Within r2SCAN, RuAl₇ in P4/mmm is found to have a crystal density of 4.006 g/cm3, an average distance from each atom to its closest neighbor of 2.714 Å, a lattice parameter a of 3.895 Å, a unit cell dimension c of 7.921 Å and a mean Ru-site bond distance (CN = 12) of 2.718 Å.
Ba₃In₂O₆ in I4/mmm (+4.5% shear strain between [110] and [001]) was studied in PBEsol, where its theoretical lowest direct bandgap equals 1.483 eV.
Within AFQMC, CsGaH4 in F-43m is found to have an atomisation energy per atom of 2.454 eV atom⁻¹.
Within r²SCAN+rVV10, Sr₂MnSnO₆ in I4/m (+2.4% biaxial strain in the (001) plane) is found to have a total magnetic moment per atom of 0.30 μ_B/atom.
Within LDA, TiCu4 in I4/m is found to have a lowest zone-center optical phonon frequency (negative if imaginary) of 172.7 cm⁻¹.
Zr₃Ti₂Zn in P4/mmm was studied in HSE06 (remark: without LO-TO splitting), where its highest optical phonon frequency at Γ equals 235 cm⁻¹.
Within PBEsol, BaCaZn₂Si₂ in P3̄m1 is found to have a lowest zone-center optical phonon frequency (negative if imaginary) of 85.16 cm⁻¹.
Within r2SCAN, TiGeO₄ in Cmmm is found to have a theoretical lowest direct bandgap of 1.689 eV.
Within PBEsol, Mg₃Sc₄Zr in P4/mmm is found to have a lowest zone-center optical phonon frequency (negative if imaginary) of 70.58 cm⁻¹, a basal-plane ρ_e-ph at 300 K of 39.91 uOhm cm, a c-axis resistivity due to electron-phonon scattering at 300 K of 106.4 uOhm cm, an electron-phonon interaction constant lambda of 0.421 and an electron mean free path at 300 K of 4.099 nm.
Mg₃CdSe₄ in P4̄m2 was studied in HSE06, where its cell volume per atom equals 27.0 Å3/atom.
Al₂CO in R3̄m (at 3 GPa) was studied in PBEsol (remark: doubtful), where its κ_L along the c axis at 300 K equals 16.33 W/mK.
vacancy-ordered double perovskite Rb2SnCl6 in Fm-3m (+1% uniaxial strain along [001]) was studied in TASK, where its theoretical lowest direct bandgap equals 3.801 eV. In the lab, unstrained Rb2SnCl6 (Fm-3m) shows an optical gap of 4.42 eV (powder, diffuse reflectance).
FrBaF3 in R3c was studied in PBE0+SOC, where its lowest zone-center optical phonon frequency (negative if imaginary) equals 29.83 cm⁻¹.
Within HISS, Au3Sn6BiSb2 in C2/m (+1.5% uniaxial strain along [001]) is found to have a cell volume per atom of 25.8 Å3/atom.
Within r2SCAN, hexagonal CsMgCl₃ in P6₃/mmc is found to have a lowest zone-center optical phonon frequency (negative if imaginary) of 36.80 cm⁻¹, an orientation-averaged phonon thermal conductivity at 300 K of 1.730 W/mK, a lattice thermal conductivity perpendicular to the c axis at 300 K of 0.546 W/mK, a κ_L along the c axis at 300 K of 4.097 W/mK and a directionally averaged lattice thermal conductivity at 300 K without isotope scattering of 1.781 W/mK.
Within MVS, CaTlSbBr₅Cl in P1 (remark: doubtful) is found to have an electron effective mass m* of 0.90 m0.
Within r²SCAN+SOC, VP2 in C2/m is found to have an E_form of -0.66 eV atom⁻¹.
Within PBEsol, Mg2CdHgSe4 in Pm (on the lattice of Mg2CdHgTe4) is found to have a lowest zone-center optical phonon frequency (negative if imaginary) of 32.07 cm⁻¹.
Within vdW-DF2, Sn₂TiS₆ in C2/m (remark: without LO-TO splitting) is found to have a highest optical phonon frequency at Γ of 304 cm⁻¹.
Within LDA, Li₂Sn₂Se₃ in C2/m is found to have an E_form of -0.76 eV atom⁻¹.
Within SevenNet-0 (machine-learned potential), Ba₂Ag₅BiSe₅S in Cm is found to have an E_form of -0.74 eV atom⁻¹.
TaW2Nb in F-43m was studied in PBEsol, where its ν (Hill average) equals 0.352, its longitudinal wave velocity of the polycrystalline aggregate equals 4.803 km s⁻¹, its transverse sound velocity v_t of the polycrystalline aggregate equals 2.297 km s⁻¹ and its elastic-constant Debye temperature T_D equals 302.3 K.
Ta4NbMo2 in Cmmm was studied in PET-OMat-S (machine-learned potential), where its cell volume per atom equals 18.0 Å3/atom.
Within r2SCAN, MnBeZn₂O₄ in I4̄2m (-2.4% uniaxial strain along [110], other dimensions held) is found to have a lowest zone-center optical phonon frequency (negative if imaginary) of 137.6 cm⁻¹.
Within GW (G0W0@r²SCAN), SrCa₃Cl₈ in Pm3̄m is found to have a theoretical VBM–CBM gap of 7.88 eV.
LaAg₃Ga in Cm was studied in PET-OMat-S (machine-learned potential), where its cell volume per atom equals 21.8 Å3/atom.
Within B3LYP, MgTiIrGa in F4̄3m (on the lattice of MgTiIrAl) is found to have a theoretical lowest direct bandgap of 2.116 eV.
In₂BP₃ in I4̄m2 was studied in AM05, where its theoretical VBM–CBM gap equals 0.22 eV.
Within SOGGA, Mg₂Zn₅Te₇ in R3m is found to have a m_h* (harmonic average over directions) of 0.275 m0.
Within rVV10, In₅GaSe₃S₃ in P3m1 (+0.75% biaxial strain in the (0001) plane) (remark: doubtful: the gap is so narrow that the bands may be crossed or inverted) is found to have a theoretical VBM–CBM gap of 0.05 eV.
La₄SnGe₃ in Cm (-1% biaxial strain in the (010) plane) was studied in SCAN, where its density of states N(E) averaged over approximately E_F ± 0.2 eV equals 0.794 states/eV per atom.
Within PET-MAD-S 1.6 (machine-learned potential), SrYAu2Zn2 in C2/m is found to have a cell volume per atom of 22.7 Å3/atom.